When MnAu2 (space group I4/mmm) (at 5 GPa) is calculated with DFT (LDA), the near-Fermi-level density of states (DOS, window half-width ≈ 0.2 eV) is 0.336 states/eV per atom, the avg. Fermi velocity vF is 7.577 10⁵ m/s, the spin polarization P close to the Fermi level is -4.14 % and the maximum spin magnetic moment on a single atom is 3.754 μ_B. As measured, MnAu2 (I4/mmm) at ambient pressure has an ordered moment of 3.6 μB (powder, for Mn, 0 K, neutron diffraction).

We ran r2SCAN+rVV10 on fcc platinum and found that its near-Fermi-level density of states (DOS, window half-width ≈ 0.2 eV) is 1.750 states/eV per atom, its avg. Fermi velocity vF is 4.425 10⁵ m/s, its direction-averaged Drude plasma frequency is 8.896 eV and its (ρλ)_avg over directions is 3.566 10⁻¹⁶ Ω m². When it is measured, the plasma energy is 5.15 eV (Drude fit by eye to infrared optical constants).

We ran RPBE on NbTaCN (space group P3m1) (+2.4% axial strain in the [0001] direction) and found that its near-Fermi-level density of states (DOS, window half-width ≈ 0.2 eV) is 0.541 states/eV per atom and its avg. Fermi velocity vF is 3.633 10⁵ m/s.

We ran revPBE on WC-type hafnium monosulfide (space group P-6m2) (remark: doubtful) and found that its near-Fermi-level density of states (DOS, window half-width ≈ 0.2 eV) is 0.067 states/eV per atom.

We ran revPBE on Co2LaGeSi (space group I4mm) ((110)-plane biaxial strain: -2.25%, cell clamped out of plane) and found that its near-Fermi-level density of states (DOS, window half-width ≈ 0.2 eV) is 0.781 states/eV per atom.

We ran DFT (LDA) on WAl (space group Cmmm) and found that its near-Fermi-level density of states (DOS, window half-width ≈ 0.2 eV) is 0.462 states/eV per atom and its avg. Fermi velocity vF is 7.361 10⁵ m/s.

When Ti2Pb2P3Cl3 (space group P-6m2) (0.5 GPa) is calculated with DFT-r2SCAN, the near-Fermi-level density of states (DOS, window half-width ≈ 0.2 eV) is 0.314 states/eV per atom.

When manganese aluminum (space group Pm-3m) is calculated with DFT-PBE, the near-Fermi-level density of states (DOS, window half-width ≈ 0.2 eV) is 0.976 states/eV per atom, the avg. Fermi velocity vF is 2.673 10⁵ m/s, the spin polarization P close to the Fermi level is -81.57 % and the maximum spin magnetic moment on a single atom is 1.847 μ_B. Measurements on MnAl (τ, P4/mmm) find an ordered moment of 1.94 μB (for Mn).

When CsCl-type AlIr (6 GPa) is calculated with DFT (LDA) (remark: doubtful), the near-Fermi-level density of states (DOS, window half-width ≈ 0.2 eV) is 0.244 states/eV per atom and the avg. Fermi velocity vF is 4.892 10⁵ m/s.

When Lu4IrAuAg2 (space group R-3m) (-1.2% uniaxial strain along [0001]) is calculated with revPBE, the near-Fermi-level density of states (DOS, window half-width ≈ 0.2 eV) is 0.598 states/eV per atom, the energy difference ΔE with respect to the unstrained lattice is 1.064 meV per atom and the uniaxial stress (+ tensile, − compressive) is -1.647 GPa.

We ran DFT-PBEsol on Co3Ge2 (space group P-6m2) and found that its near-Fermi-level density of states (DOS, window half-width ≈ 0.2 eV) is 0.947 states/eV per atom, its spin polarization P close to the Fermi level is -31.89 % and its maximum spin magnetic moment on a single atom is 0.806 μ_B.

We ran rev-vdW-DF2 on Ir3Co7 (space group P3m1) (at 5 GPa) and found that its near-Fermi-level density of states (DOS, window half-width ≈ 0.2 eV) is 1.064 states/eV per atom, its spin polarization P close to the Fermi level is -20.45 % and its maximum spin magnetic moment on a single atom is 1.628 μ_B.